First-principles data

Task: estimate the DFT-PBEsol result for hcp Rh (space group P63/mmc) (at 4 GPa) (remark: doubtful).
Answer: mean magnitude of the group velocity on the Fermi surface 3.973 10⁵ m/s

Q: What does r²SCAN+D3(BJ) give for As$_{2}$S$_{2}$Se (space group R$\bar{3}$m) (on the lattice of Sb2S2Se)?
A: The lowest ω$_{opt}$(Γ) (< 0 if imaginary) is -153.7 cm^-1.

Task: estimate the PET-MAD-S 1.6 (machine-learned potential) result for Ga$_{3}$AlAs$_{3}$Bi (space group R3m).
Answer: bulk modulus B 58 GPa

Task: estimate the PET-OMat-S (machine-learned potential) result for Ga$_{2}$Rh$_{4}$Ba$_{2}$AsP (space group Amm2).
Answer: v$_{t}$ (polycrystal) 2.224 km s⁻¹ and elastic Debye temperature θ$_{D}$ 264.2 K

Task: estimate the PET-MAD-S 1.6 (machine-learned potential) result for InLi$_{2}$RbCl$_{6}$ (space group R$\bar{3}$).
Answer: bulk modulus B 17 GPa

Q: What does MACE-MPA-0 (machine-learned potential) give for GdSiO (space group C2/m) (-1% uniaxial strain along [11-20])?
A: The atomic volume is 17.7 Å^3/atom.

Task: estimate the DFT (r2SCAN) result for PbSn$_{2}$Si (space group P3m1) (at 1.5 GPa) (remark: without LO-TO splitting).
Answer: top zone-centre optical mode 417 cm^-1

Task: estimate the r²SCAN+rVV10 result for ordered Ge$_{0.25}$Sn$_{0.75}$O (space group Amm2).
Answer: lowest ω$_{opt}$(Γ) (< 0 if imaginary) -74.35 cm^-1

Task: estimate the vdW-DF-cx result for ZB indium phosphide (remark: without LO-TO splitting).
Answer: top zone-centre optical mode 298 cm^-1
Experimentally, InP (F-43m) has a highest zone-centre phonon of 304 cm⁻¹ (at room temperature, by Raman scattering, on a single crystal).

Task: estimate the DFT (r2SCAN) result for InNaCs$_{2}$H$_{6}$ (space group Fm$\bar{3}$m).
Answer: ΔE$_{f}$ -0.21 eV per atom

Task: estimate the r²SCAN+SOC result for ZrGeSb (space group P4/nmm) (+2% uniaxial strain along [001]).
Answer: atomic volume 21.4 Å^3/atom

Task: estimate the DFT (LDA) result for ordered Sc$_{0.5}$In$_{0.5}$N (space group I4$_{1}$/amd).
Answer: atomic volume 11.5 Å^3/atom

Task: estimate the DFT (r2SCAN) result for ordered Sn$_{0.25}$Si$_{0.25}$Ge$_{0.5}$ (space group P3m1) (+3% uniaxial strain along [1-100]).
Answer: strain energy E$_{s}$ 7.551 meV per atom and uniaxial stress (tension positive) 3.212 GPa

Q: What does HSEsol give for AlB$_{2}$N$_{3}$ (space group Imm2) (-1% uniaxial strain along [010])?
A: The theoretical bandgap is 4.32 eV.

Q: What does HISS+SOC give for L12 Rh$_{3}$Ti?
A: The theoretical bandgap is 0.00 eV.
As measured, it has a band gap of 0 eV (a metal, no gap).

Task: estimate the PET-MAD-S 1.6 (machine-learned potential) result for cobalt digermanide (space group Cmce) (remark: without LO-TO splitting).
Answer: top zone-centre optical mode 279 cm^-1

Q: What does PET-MAD-S 1.6 (machine-learned potential) give for Al$_{2}$Sc$_{2}$GaN$_{5}$ (space group C2)?
A: The ΔE$_{f}$ is -1.49 eV per atom.

Task: estimate the hybrid DFT (HSE06) result for Ga$_{2}$In$_{3}$AsP$_{4}$ (space group Imm2).
Answer: theoretical bandgap 1.39 eV

Q: What does DFT-PBEsol give for BiAuO$_{2}$ (space group C2/m) (remark: doubtful)?
A: The hole effective mass (harmonic mean over directions) is 1.442 m_e.

Task: estimate the DFT (r2SCAN) result for Na2SnO3 (space group C2/c).
Answer: atomic volume 14.6 Å^3/atom

Task: estimate the hybrid DFT (HSE06) result for tetragonal Ag₂KPTe₄ (space group I4̄2m).
Answer: electron effective mass 0.60 m_e

Q: What does r²SCAN+D3(BJ)-ATM give for LiLuTe2 (space group P-3m1)?
A: The atomic volume is 27.1 Å^3/atom.

Task: estimate the SevenNet-0 (machine-learned potential) result for Ca$_{3}$Sr$_{3}$SiS$_{8}$ (space group R$\bar{3}$m).
Answer: bulk modulus B 53 GPa

Task: estimate the hybrid DFT (HSE06) result for ZnAgAu$_{2}$Y$_{2}$Mg$_{2}$ (space group P$\bar{4}$m2).
Answer: electronic density of states near the Fermi level (within about 0.2 eV) 0.508 states/eV per atom